Compound & Space group & System & Method & Remark & Result & observed \\
\hline
WC-type MoP & - & - & PET-OMAD-S (machine-learned potential) & - & mean atomic volume 14 A^3/atom & volume = 14.35 Å³/atom (diffraction) \\
rhombohedral Hf$_2$N$_2$ClBr & No. 160 & - & r2SCAN+rVV10 & - & reciprocal of the direction-averaged inverse hole effective mass 1.099 m_e & - \\
rhombohedral Zr$_2$NC & No. 166 & - & PBEsol & - & calculated bandgap energy 0.0 eV & - \\
wurtzite AlN & P63mc & neutral O interstitial, 36-atom cell, Al-rich & PBEsol+D3(BJ) & doubtful: it includes the strain energy of another functional's geometry & E$_f$ 1.3 eV & - \\